{"formula": "ordered AlP0.25As0.75", "sg": "No. 25", "case": "+2.25% (001) biaxial strain", "xc": "GW (G0W0 from PBE)", "calculated band gap [eV]": 1.81}
{"formula": "GaAl5P3Sb3", "sg": "No. 8", "case": "uniaxial [010] strain of +2%", "xc": "PET-OMat-S (machine-learned potential)", "energy relative to the unstrained cell [meV/atom]": 2.595, "uniaxial stress, positive in tension [GPa]": 1.625}
{"formula": "ScInO3", "sg": "R3c", "xc": "GGA-PBE", "hole mass (harmonic mean over directions) [m_e]": 1.889}
{"formula": "ordered Cd0.5Zn0.5Se0.5Te0.5", "sg": "No. 25", "case": "under biaxial strain of -2.4% in the (100) plane, other dimensions fixed", "xc": "GGA-PBE", "mean distance to the nearest neighbour [Å]": 2.571, "shortest distance from Zn to its first shell of neighbours [Å]": 2.511, "longest distance from Zn to its first shell of neighbours [Å]": 2.615}
{"formula": "Fe3Co2Ni", "sg": "No. 65", "case": "uniaxial [100] strain of -1.5%", "xc": "EAM (force field)", "remark": "doubtful: it relaxed to a cell whose proportions differ from the given one's by over 8%", "volume [Å³/atom]": 11.4}
{"formula": "zinc-blende AlP", "case": "+0.8% (111) biaxial strain", "xc": "GLLB-SC", "calculated band gap [eV]": 2.77, "experiment": "unstrained AlP (F-43m): band gap 2.5 eV"}
{"formula": "Bi2Se3", "sg": "No. 62", "xc": "PBE+D3(BJ)", "mean electron effective mass [m_e]": 0.26, "experiment": "Bi2Se3 (R-3m): electron mass 0.16 m_e (density-of-states, from transport, extrapolated to band edge)"}
{"formula": "Hf5CN4", "sg": "No. 139", "case": "uniaxial [110] strain of -4.5%", "xc": "GGA-PBEsol", "density of states within about 0.2 eV of the Fermi level [states/eV per atom]": 0.255}
{"formula": "chalcopyrite NaPN2", "case": "under biaxial strain of -2.4% in the (001) plane, other dimensions fixed", "xc": "GGA-PBE", "energy relative to the unstrained cell [meV/atom]": 13.67, "mean in-plane stress, positive in tension [GPa]": -8.650}
{"formula": "ZrMn6Ga6", "sg": "No. 71", "xc": "GGA-PBE", "lattice constant a [Å]": 5.058, "lattice constant b [Å]": 8.450, "lattice constant c [Å]": 8.589}
{"formula": "In2BiSbS4", "sg": "C2/m", "xc": "PET-OMat-S (machine-learned potential)", "remark": "without LO-TO splitting", "highest zone-center phonon frequency [cm-1]": 225}
{"formula": "CrNbVN3", "sg": "No. 190", "xc": "LAK", "remark": "doubtful: it includes the strain energy of another functional's geometry", "formation energy [eV/atom]": -0.93}
{"formula": "LaY2LuO6", "sg": "No. 156", "case": "uniaxial [0001] strain of +3%", "xc": "GGA-PBE", "energy relative to the unstrained cell [meV/atom]": 4.279, "uniaxial stress, positive in tension [GPa]": 3.399}
{"formula": "Pb3ZrTi2O9", "sg": "No. 25", "case": "+2% (001) biaxial strain", "xc": "r²SCAN", "energy relative to the unstrained cell [meV/atom]": 5.460, "mean in-plane stress, positive in tension [GPa]": 3.417}
{"formula": "ScTaO4", "sg": "No. 65", "case": "under biaxial strain of +1.6% in the (001) plane, other dimensions fixed", "xc": "GGA-PBEsol", "mean distance to the nearest neighbour [Å]": 2.014, "shortest distance from Sc to its first shell of neighbours [Å]": 2.094, "longest distance from Sc to its first shell of neighbours [Å]": 2.190}
{"formula": "CrSi2", "sg": "P6422", "case": "at 4.5 GPa", "xc": "B3LYP", "calculated band gap [eV]": 1.64, "experiment": "CrSi2 (P6222) at ambient pressure: band gap 0.34 eV (300 K, bulk sample)"}
{"formula": "ZnCu3O4", "sg": "No. 99", "xc": "PBE+D3(BJ)", "volume [Å³/atom]": 11.8}
{"formula": "LuIn2GaO6", "sg": "P-6m2", "case": "on the lattice of ScIn2GaO6", "xc": "GGA-PBE", "shear modulus (Hill average) [GPa]": 56.91, "Young's modulus (Hill average) [GPa]": 155.0, "elastic constant C11 [GPa]": 281.6, "elastic constant C12 [GPa]": 198.1, "elastic constant C13 [GPa]": 117.1}
{"formula": "ordered Si0.5Ge0.5", "sg": "No. 186", "xc": "PET-OMAD-S (machine-learned potential)", "volume [Å³/atom]": 21.3}
{"formula": "Pt2Ga3", "sg": "No. 164", "xc": "GGA-PBEsol", "remark": "doubtful", "density of states within about 0.2 eV of the Fermi level [states/eV per atom]": 0.231}
{"formula": "KLaHf2O6", "sg": "No. 121", "case": "uniaxial [001] strain of +1.5%", "xc": "MACE-MPA-0+D3(BJ) (machine-learned potential)", "energy relative to the unstrained cell [meV/atom]": 2.388, "uniaxial stress, positive in tension [GPa]": 3.688}
{"formula": "4H-SnS2", "sg": "P63mc", "case": "-1.6% biaxial strain in the (0001) plane", "xc": "PBE+D3(BJ)", "strain normal to the (0001) plane [%]": 1.210}
{"formula": "Sn4Ge2Se3Te3", "sg": "No. 10", "case": "P = 2 GPa", "xc": "HSE", "calculated band gap [eV]": 0.00}
{"formula": "NaNb4O5F", "sg": "No. 123", "case": "-2% (001) biaxial strain", "xc": "SCAN", "density of states within about 0.4 eV of the Fermi level [states/eV per atom]": 0.199}
{"formula": "ScGaN2", "sg": "R-3m", "case": "-0.5% biaxial strain in the (0001) plane", "xc": "GGA-PBE", "energy relative to the unstrained cell [meV/atom]": 0.878, "mean in-plane stress, positive in tension [GPa]": -2.459}
{"formula": "ordered Ba0.5Sr0.5TiO3", "sg": "No. 225", "xc": "GGA-PBEsol", "mean electron effective mass [m_e]": 0.55}
{"formula": "CaMg2As2", "sg": "No. 164", "xc": "GGA-PBEsol", "lowest optical phonon at the zone centre (negative if imaginary) [cm⁻¹]": 110.6, "mean electronic relative permittivity": 9.152}
{"formula": "CrO2", "sg": "No. 62", "case": "FM", "xc": "GGA-PBE", "net magnetic moment [μB/atom]": 0.67, "experiment": "CrO2 (P42/mnm): saturation moment per atom 0.677 μB (extrapolated to 0 K)"}
{"formula": "NiV2O6", "case": "sheet, +1.5% biaxial strain in its plane", "xc": "PBEsol+U", "net magnetic moment [μB/atom]": 0.22}
{"formula": "In3Se2S", "sg": "No. 8", "case": "+1% (100) biaxial strain", "xc": "PBE+D3(BJ)", "hole mass (harmonic mean over directions) [m_e]": 0.148, "energy relative to the unstrained cell [meV/atom]": 0.944, "mean in-plane stress, positive in tension [GPa]": 0.546}
{"formula": "Bi2TlAlO6", "sg": "No. 123", "xc": "GGA-PBE", "formation energy [eV/atom]": -1.07}
{"formula": "Ti3Ag5", "sg": "No. 123", "case": "cell parameters taken from Ti3Pd5", "xc": "GGA-PBE", "density of states within about 0.2 eV of the Fermi level [states/eV per atom]": 0.732, "spin polarisation near the Fermi level [%]": -3.08, "largest spin moment on one atom [μB]": 0.384}